Simulation summary

crystal  symmetry  functional  volume [Å³/atom]  experiment
MgSc2Ir  Fm-3m  optPBE-vdW  18.7  -
fluorite-type SnO2  Fm-3m  LAK  11.0  SnO2 (P42/mnm): volume 11.92 Å³/atom (diffraction)